formula & space group & system & measured & method & remark & volume [Å³/atom] \\
\hline
NiSi & C2/m & - & NiSi (Pnma): volume 12.10 Å³/atom (diffraction) & N12 & - & 12 \\
Ag1 F2 Li1 Pb2 Te2 & P$\bar{4}$m2 & - & - & DFT-HSE06 & - & 22 \\
Ca1 O6 Pb1 Ti2 & P4mm & - & - & DFT-PBEsol & - & 12 \\
Ag1 Al2 Cu1 S4 & I$\bar{4}$2m & ε$_{biax}$ = +1% in the (001) plane & - & DFT-r2SCAN & - & 20 \\
Ca2 In1 & Cmc2$_1$ & - & Ca2 In1 (Pnma): volume 32.53 Å³/atom (diffraction) & DFT-r2SCAN & - & 33 \\
As6 Ga1 In7 P2 & Pmm2 & - & - & GAM & - & 29 \\
Zr5Sn2C3 & R-3m & - & - & DFT-r2SCAN & - & 17 \\
Ta2CrFe & Fm-3m & - & - & MACE-MPA-0 (machine-learned potential) & - & 15 \\
Pb2ZrSnO6 & P4/mmm & - & - & DFT-PBEsol & - & 14 \\
Cu1 Ni1 Ru1 & Imm2 & at p = 5 GPa & - & SCAN & - & 11 \\
Co1 P2 U1 & P4/nmm & under uniaxial strain of +1% in the [001] direction & - & DFT-r2SCAN & doubtful & 16 \\
Mg1 S1 Se1 Zn1 & Pm & - & - & DFT-r2SCAN & - & 23 \\
Ni7Sn & P-6m2 & - & - & DFT-PBEsol & - & 11 \\
Ba1 O9 Sr2 Ti3 & P4/mmm & - & - & DFT-PBEsol & - & 12 \\
Ge2 O8 Ti1 Zr1 & I$\bar{4}$ & ε$_{biax}$ = +1.2% in the (001) plane & - & rigid-ion Morse (force field) & - & 11 \\
NbSe2 & P63mc & - & NbSe2 (P-6m2): volume 22.24 Å³/atom (diffraction) & rev-vdW-DF2 & - & 22 \\